First-principles data

crystal & space group & system & method & remark & result & measured \\
\hline
Cu3K2RbAs2 & #166 & - & OFR2 & - & volume 24.3 Å³/atom & - \\
MoRe2TaP4 & #156 & - & DFT (PBEsol) & - & formation energy -0.53 eV/atom & - \\
Pb5Se4Te & C2/m & +1.5% uniaxial strain along [001] & SevenNet-0 (machine-learned potential) & without LO-TO splitting & highest zone-center phonon frequency 120 cm-1 & - \\
Pt5PdSi3 & Amm2 & - & DFT (PBEsol) & - & formation energy -0.68 eV/atom & - \\
D022 Pd3Ta & #139 & ε = +3.6% along [100], all other strain components zero & r2SCAN meta-GGA & - & density of states within about 0.2 eV of the Fermi level 0.361 states/eV per atom; mean Fermi velocity 5.363 10⁵ m/s; energy relative to the unstrained cell 17.72 meV/atom; uniaxial stress, positive in tension 9.913 GPa & - \\
CoVGe & #194 & -2.4% (0001) biaxial strain & HSE06 hybrid DFT & without LO-TO splitting & highest zone-center phonon frequency 342 cm-1 & - \\
LaAcNa2Se4 & #10 & in the unit cell of Na2AcYSe4 & r2SCAN meta-GGA & - & static dielectric constant 12.6 & - \\
ordered Mg0.5Cd0.5Cl & #12 & - & DFT (PBEsol) & doubtful: it relaxed to a cell whose proportions differ from the given one's by over 8% & volume 26.3 Å³/atom & - \\
ordered Hf0.75Zr0.25S2 & #164 & - & rVV10 & - & calculated smallest direct gap 1.007 eV & - \\
cristobalite-type BAsO4 & - & +1.2% (110) biaxial strain & HSE06 hybrid DFT & - & volume 11.9 Å³/atom & unstrained BAsO4 (I-4): volume 11.26 Å³/atom (diffraction) \\
Sn4S3Se & P4/mmm & - & HSE06 hybrid DFT & - & calculated band gap 0.00 eV & SnS0.75Se0.25 (alloy, orthorhombic, Pnma): smallest direct gap 1.2 eV (film, UV-Vis transmission) \\
Tl2MgCaBr6 & #148 & - & HSE06 hybrid DFT & - & calculated band gap 4.65 eV & - \\
In2AgAuNi & #156 & - & HSE06 hybrid DFT & - & formation energy -0.07 eV/atom & - \\
AlPd7 & #225 & - & DFT (PBEsol) & - & bulk modulus 199 GPa & - \\
WVTaSi6 & #42 & - & PET-MAD-S 1.6 (machine-learned potential) & - & bulk modulus 176 GPa & - \\
BSi2Sb & #122 & - & DFT (PBEsol) & without LO-TO splitting & highest zone-center phonon frequency 702 cm-1 & - \\